DFT results

Formula; Space group; Method; Result; lab value
Cs2Ag2BeP2; C2/m; DFT-HSE06; "calculated minimum direct band gap 2.74 eV; D_calc 3.74 g/cc; E_hull (compound itself excluded from the hull) 39 meV per atom"; -
Ti2Ge3O10; Cm; DFT-r2SCAN; calculated minimum direct band gap 2.11 eV; -
NiBrCl2; P2/m; DFT-HSE06; calculated minimum direct band gap 1.65 eV; -
Li2Fe3VO8; Amm2; DFT-HSE06; "calculated minimum direct band gap 3.29 eV; D_calc 4.02 g/cc"; -
Lu2S2ICl; P2/c; r2SCANh; "calculated minimum direct band gap 3.89 eV; D_calc 4.87 g/cc; E_hull (compound itself excluded from the hull) 4 meV per atom"; -
Hg3TeI4; P1; DFT-HSE06; calculated minimum direct band gap 2.10 eV; -
K2MgSiS4; I-42m; HSEsol; "calculated minimum direct band gap 4.84 eV; D_calc 2.36 g/cc"; -
TaOF3; R3m; DFT-HSE06; calculated minimum direct band gap 6.73 eV; -
KCuZnTe2; I-4m2; DFT-PBE; calculated minimum direct band gap 0.86 eV; -
HfZrBr4; P21/m; DFT-HSE06; calculated minimum direct band gap 0.97 eV; -
Rb2Lu2TeS3; R3m; DFT-HSE06; calculated minimum direct band gap 2.45 eV; -
ZnAl2S4; I-4; r2SCANh; "calculated minimum direct band gap 4.36 eV; D_calc 2.82 g/cc; E_hull (compound itself excluded from the hull) -24 meV per atom"; ZnAl2S4 (wurtzite, P63mc): density = 2.65 g/cm³ (experimental density)
Li3ScCl6; C2/m; DFT-HSE06; calculated minimum direct band gap 5.44 eV; -
K2SO3; P-3m1; DFT-HSE06; calculated minimum direct band gap 6.61 eV; -
Ba2ZnN2; I4/mmm; DFT-HSE06; calculated minimum direct band gap 1.28 eV; -
Na2Cu4S3; C2/m; DFT-HSE06; "calculated minimum direct band gap 1.06 eV; D_calc 4.36 g/cc; E_hull (compound itself excluded from the hull) 10 meV per atom"; density = 4.45 g/cm³ (Ag4K2S3 type, single crystal, directly measured density)
Ca3TeO6; P21/c; DFT-HSE06; calculated minimum direct band gap 5.74 eV; -
ScVCo2Sb2; I-42d; DFT-PBE; calculated minimum direct band gap 0.83 eV; -
MgSnN2; Pmn2_1; r2SCANh; "calculated minimum direct band gap 1.26 eV; calculated band gap with SOC 1.23 eV; D_calc 5.09 g/cc; E_hull (compound itself excluded from the hull) 112 meV per atom"; MgSnN2 (alloy, Fm-3m): band gap = 2.3 eV
Hg2SiTe4; I-42m; DFT-HSE06; calculated minimum direct band gap 0.80 eV; -
Fe2TeO6; P2_1; r2SCAN+rVV10; calculated minimum direct band gap 1.28 eV; -
RaInGeH; P3m1; DFT-r2SCAN; calculated minimum direct band gap 0.31 eV; -
Na2HgHfF8; P222; DFT-r2SCAN; calculated minimum direct band gap 4.02 eV; -
PbLuCuTe3; Cmcm; DFT-HSE06; calculated minimum direct band gap 1.58 eV; -